Computed values

formula, symmetry, method, remark, result, measured
T′-Nd2CuO4, I4/mmm, r2SCAN, the highest of several in any direction; with HSE06's ε∞, wavenumber of the LO mode at the zone centre 623 cm^-1, -
Ru4CeSb12, No. 204, r²SCAN+D4, in its own antiferromagnetic order, net magnetization 0.00 Bohr magnetons per atom, -
delta-molybdenum mononitride, No. 186, LAK, -, cell length a 5.799 Å; lattice parameter c 5.685 Å, "a = 5.725, c = 5.608 Å (hexagonal, superstructure cell with doubled axes)"
PrPt, Pnma, BEEF-vdW, -, ΔEf -1.13 eV atom⁻¹, "PrPt (Cmcm): formation enthalpy = -206.9 kJ/mol, or -1.072 eV/atom (298 K, high temperature calorimetry)"
CdSc2S4, Fd-3m, BLYP, -, ΔEf -1.66 eV atom⁻¹, -
cubic barium metatitanate, No. 221, optB86b-vdW, -, ΔEf -3.36 eV atom⁻¹, "BaTiO3 (P4mm): formation enthalpy = -1659.8 kJ/mol, or -3.4405 eV/atom (298 K)"
scheelite-type barium tungsten oxide, -, "r²SCAN, Reuss's bound at 300 K", -, bulk elastic modulus 60 GPa, "bulk modulus = 52 GPa (scheelite, 300 K, powder x-ray diffraction under pressure)"
lorándite TlAsS2, -, vdW-DF3-opt2, -, cell length a 6.090 Å; b lattice parameter 11.379 Å; lattice parameter c 12.301 Å; interaxial angle β 104.64 degrees, -